Calculated properties

Al<sub>2</sub>NiCo (space group Cmmm, orthorhombic) ((001) biaxial strain, ε = -0.5%) was studied in PBEsol, where its cell volume per atom equals 11.5 Å³/atom. MoFeNi2P2 (space group Amm2) was studied in PBEsol, where its cell volume per atom equals 11.4 Å³/atom. hexagonal Na<sub>3</sub>Sb (under an applied pressure of 8 GPa) was studied in PBE+D3(BJ), where its cell volume per atom equals 22.4 Å³/atom. Measurements on Na3Sb (P63/mmc) at ambient pressure find a volume of 29.48 Å³/atom (diffraction). Within PBEsol, ZrSe<sub>2</sub> (space group P4<sub>2</sub>/nmc, tetragonal) is found to have a cell volume per atom of 23.3 Å³/atom. SnGe<sub>2</sub>Se<sub>3</sub> (space group Cm, monoclinic) was studied in SevenNet-0 (machine-learned potential), where its cell volume per atom equals 26.1 Å³/atom. wurtzite CuI was studied in PET-OMAD-S (machine-learned potential), where its cell volume per atom equals 26.4 Å³/atom. Measurements on CuI (P63mc) find a volume of 28.51 Å³/atom (diffraction). Within PBEsol, YP (space group Fm-3m, cubic) is found to have a cell volume per atom of 22.0 Å³/atom. When it is measured, the volume is 22.57 Å³/atom (diffraction). FeSO4 (space group Pnma) was studied in MACE-MPA-0 (machine-learned potential), where its cell volume per atom equals 12.5 Å³/atom. Measurements on it find a volume of 11.81 Å³/atom (293 K, diffraction). AlBN<sub>2</sub> (space group Cm, monoclinic) (uniaxial [010] strain of +1.5%) was studied in CHGNet 0.3.0 (machine-learned potential), where its cell volume per atom equals 8.9 Å³/atom. Within PBE+D3(BJ), ordered Al<sub>0.25</sub>Ga<sub>0.75</sub>P (space group R3m, rhombohedral) is found to have a cell volume per atom of 20.3 Å³/atom. wurtzite AlSb was studied in PBEsol, where its cell volume per atom equals 29.1 Å³/atom. When AlSb (F-43m) is measured, the volume is 28.86 Å³/atom (diffraction). Co<sub>6</sub>LiP<sub>4</sub> (space group P-6m2, hexagonal) ((10-10) biaxial strain, ε = +1.5%) was studied in PBE, where its cell volume per atom equals 11.4 Å³/atom.